First-principles data

OsN$_{3}$O$_{3}$Br (space group P6$_{3}$mc) by r²SCAN+rVV10 (remark: doubtful) => orientationally averaged effective hole mass (harmonic average) 3.227 m_0
RuInF$_{6}$ (space group R$\bar{3}$m) by HSE06 (remark: not the ground state) => V/N 17.4 Å³/atom
MgMnSe$_{2}$ (space group P$\bar{4}$m2), +1% biaxial strain in the (001) plane by PBEsol => V/N 25.4 Å³/atom
BaPbHfNbO6 (space group P4/nmm) by MACE-MPA-0 (machine-learned potential) => V/N 14.4 Å³/atom
barium hexaboride (BaB$_{6}$) (space group Pm$\bar{3}$m) by r2SCAN => V/N 11.1 Å³/atom [experiment: volume 11.11 Å³/atom (diffraction)]
Mg$_{2}$Hg$_{2}$S$_{3}$Te (space group R3m) by PET-MAD-S 1.6 (machine-learned potential) => ΔE$_{f}$ -0.77 eV per atom
C$_{9}$H$_{11}$NO$_{3}$ (space group P1), at 1 GPa by r²SCAN+D3(BJ) => softest optical mode frequency at q = 0 (negative if unstable) 86.06 cm-1
TiMnPtZn (space group I$\bar{4}$m2) by MACE-MPA-0 (machine-learned potential) (remark: doubtful) => Debye temperature from elastic constants 269.8 K
BeCd$_{5}$Te$_{6}$ (space group P3m1), -1.2% biaxial strain in the (11-20) plane by r2SCAN => V/N 32.8 Å³/atom
Mg2Ni (space group I4/mcm) by PET-OMat-S (machine-learned potential) => V/N 17.1 Å³/atom [experiment: Mg2Ni (P6222): volume 17.25 Å³/atom (diffraction)]
HfTi5Sn4 (space group P4/m), +0.75% biaxial strain in the (001) plane by PBEsol => V/N 19.4 Å³/atom
PbMnZnF$_{6}$ (space group P312) by HSE06 => magnetic moment 0.56 μ_B/atom
CaBSbO5 (space group P3121) by AM05 (remark: doubtful: it includes the strain energy of another functional's geometry) => ΔE$_{f}$ -2.01 eV per atom
Sn2SiGe2 (space group R3m), +2.4% biaxial strain in the (0001) plane by r2SCAN => electronic density of states near the Fermi level (within about 0.2 eV) 0.064 states/eV per atom, E$_{strained}$ − E$_{unstrained}$ 11.43 meV atom⁻¹, mean biaxial stress (tension positive) 2.844 GPa
MnNi5Ag6 (space group Immm) by r2SCAN => V/N 14.2 Å³/atom
InAlAsSb (space group P21/m) by r2SCAN => ΔE$_{f}$ -0.11 eV per atom